We ran optB88-vdW on L12 ScPt3 and found that its V/N is 16.1 Å³/atom. In experiments on it, the volume is 15.45 Å³/atom (diffraction). We ran rev-vdW-DF2 on iron disilicide (space group #64) and found that its V/N is 12.4 Å³/atom. In experiments on it, the volume is 12.54 Å³/atom (diffraction).